DFT results

HSE06 hybrid DFT gives ReSeS (F-43m) a calculated band gap of 1.08 eV. Experiment gives ReSeS (alloy, P-1) an optical gap of 1.39 eV (exciton peak in optical absorption).
G0W0 with spin-orbit coupling gives RuPb2H6 (Fm-3m) a calculated band gap of 1.98 eV.
HSE06+D3 predicts that LiAsTe2 (R-3m) has a calculated band gap of 1.12 eV.
HSE06 hybrid DFT gives Cd(NH3)2Br2 (C2/m) a calculated band gap of 4.57 eV.